Computed values

| Formula | Space group | Case | measured | Theory | Remark | Result |
|---|---|---|---|---|---|---|
| Ga3NiLa4 | Pmm2, no. 25 | - | - | r2SCAN | - | volumetric mass density 6.46 g/cm3; decomposition energy ΔEd (compound minus competing phases) 40 meV/atom; cohesion energy 4.17 eV per atom; density of states at the Fermi level 0.87 per eV per atom |
| Ce2CsCl6 | C2, no. 5 | - | - | r²SCAN+U | - | formation energy from the elements -2.57 eV per atom |
| ZnNi3O4 | P63/mmc | - | - | r²SCAN+U | - | cell volume per atom 9.4 Å^3/atom |
| Ga4Sb2O9 | Pbam | - | - | HSE06 | - | calculated smallest direct gap 4.12 eV |
| Bi2SnHg | R-3m, no. 166 | - | - | r²SCAN+rVV10 | - | structural energy difference, chalcopyrite-type minus given structure 46 meV/atom |
| HfNpPa2Bi2O12 | C2/m, no. 12 | - | - | r2SCAN | - | cell volume per atom 13.2 Å^3/atom |
| AuBiO2 | P21/m, no. 11 | - | - | r2SCAN | - | rigidity modulus 21 GPa; Young's modulus 57 GPa |
| Pd13As2 | P-1, no. 2 | - | - | r2SCAN | - | volumetric mass density 11.19 g/cm3; decomposition energy ΔEd (compound minus competing phases) 40 meV/atom; cohesion energy 4.11 eV per atom; density of states at the Fermi level 0.59 per eV per atom |
| Ru2MnSn | Fm-3m | - | ordered moment = 3.4 μB (for Mn, 15 K, neutron powder diffraction) | r2SCAN | - | max. atomic moment 3.63 μB; spontaneous magnetization 0.00 T; modulus of the electron spin polarization P(EF) 0.00 %; energy change from FM to the most stable non-FM ordering -108 meV per magnetic atom |
| Co3ScB2 | P6/mmm, no. 191 | - | - | r2SCAN | - | stabilisation energy of spiral magnetic order with respect to the lowest-energy collinear order 0.0 meV per magnetic atom; twist rate of the spin spiral 0 ° per nm; spin-spiral turn angle between the closest neighbors that turn, measured from collinear alignment 0.00 degrees |
| Cd2AuSbS4 | P-3m1 | - | - | r2SCAN | - | formation energy from the elements -0.47 eV per atom |
| ZnNi7 | Fm-3m, no. 225 | - | - | PBEsol | - | net spin moment 0.41 μ_B/atom |
| tetragonal Fe2B | - | (211) face | Fe2B (I4/mcm): work function = 3.3 eV | r2SCAN | - | work function φ 4.71 eV |
| NbBe12 | Fm-3c | - | NbBe12 (I4/mmm): formation enthalpy = -125.52 kJ/mol (298.15 K) | the RPA on formation and cohesion (on r²SCAN's orbitals) | - | E_coh (RPA) 3.54 eV per atom; formation energy in the random phase approximation -0.06 eV per atom |
| VAl2O4 | Pma2, no. 28 | - | - | r²SCAN+U | - | cell volume per atom 9.6 Å^3/atom |
| Al2Ga4Au3 | P-3m1, no. 164 | (10-11) face | - | r2SCAN | - | work function φ 4.43 eV |
| Tc4Mn3CaO12 | Im-3, no. 204 | - | - | r²SCAN+U, by a search for non-collinear orders | - | net magnetic moment (non-collinear calculation) 10.32 μB per formula unit |
| SnInBSe5 | C2/m, no. 12 | - | - | r²SCAN+rVV10 | - | net spin moment 0.00 μ_B/atom |
| SnGaO2 | Immm, no. 71 | - | - | r²SCAN+rVV10 | - | net spin moment 0.00 μ_B/atom |
| In2PbS4 | Cmcm, no. 63 | - | In2PbS4 (monoclinic): density = 5.23 g/cm³ (calculated from X-ray cell) | r2SCAN | - | volumetric mass density 5.90 g/cm3; decomposition energy ΔEd (compound minus competing phases) 28 meV/atom; cohesion energy 3.50 eV per atom |
| AlInMgSiAs4 | I-4, no. 82 | - | - | HSE06 | - | net spin moment 0.00 μ_B/atom |
| OsSbSe | P21/c, no. 14 | - | - | r²SCAN+rVV10 | - | formation energy from the elements -0.25 eV per atom |
| Ir2CaO5 | Pnnm, no. 58 | - | - | r2SCAN | the magnetic order is undecided | max. atomic moment 0.30 μB; spontaneous magnetization 0.00 T; modulus of the electron spin polarization P(EF) 0.00 %; energy change from FM to the most stable non-FM ordering 0.0 meV per magnetic atom |
| PAt3O4 | Fdd2, no. 43 | - | - | r²SCAN+rVV10 | - | formation energy from the elements -1.03 eV per atom |
| Nb2SnO7 | Cm, no. 8 | - | - | r2SCAN | - | cell volume per atom 14.0 Å^3/atom |
| Zr2InSiN5 | Cm, no. 8 | - | - | r2SCAN | - | volumetric mass density 5.91 g/cm3; decomposition energy ΔEd (compound minus competing phases) 60 meV/atom; cohesion energy 5.94 eV per atom |
| ZnAg2SiO4 | Pc, no. 7 | no spin | - | r2SCAN | - | volumetric mass density 5.97 g/cm3; cohesion energy 4.51 eV per atom |
| Ni4HgO5 | R-3m, no. 166 | - | - | r²SCAN+U | - | bulk modulus K 179 GPa |
| Ga6FeCo5Sr12As6O18 | C222, no. 21 | double counting: following, bands: r2scan, kelvin: 600 | - | r²SCAN+DMFT at 600 K, paramagnetic | with its metals' d counts shifted unequally | mass enhancement m*/m from DFT+DMFT 1.37; γ_DMFT per f.u. 40.5 mJ/(mol K²) |
| Cu3As2 | C2/m | - | - | r²SCAN+rVV10 | - | formation energy from the elements 0.02 eV per atom |
| Fe2O(SO4)2·8H2O | P-1, no. 2 | - | - | r²SCAN+U+rVV10 | - | formation energy from the elements -1.26 eV per atom |
| Ir3PaB2 | P4/mmm, no. 123 | - | - | r2SCAN | - | volumetric mass density 15.16 g/cm3; decomposition energy ΔEd (compound minus competing phases) 400 meV/atom; cohesion energy 7.00 eV per atom; density of states at the Fermi level 0.53 per eV per atom |